With HSE06, we obtain for β-triniobium octabromide a calculated direct band gap of 1.28 eV. When it is measured, the optical gap is 0.37 eV (layer-dimerized low-temperature phase, single crystal, FTIR transmission spectroscopy).
With PBE, we obtain for L21 Ni$_2$HfGa an a of 6.087 Å. In experiments on it, a = 6.045 Å (diffraction).
Calculations on CsCdAuS$_2$ (Cmme) with vdW-DF3-opt2 yield a V/N of 28 A^3/atom. Experimentally, it has a volume of 27.93 Å³/atom (diffraction).
With LAK, we obtain for magnesium aluminate spinel (Fd-3m) a V/N of 9 A^3/atom. In experiments on MgAl2O4 (Fd-3m), the volume is 9.87 Å³/atom (diffraction).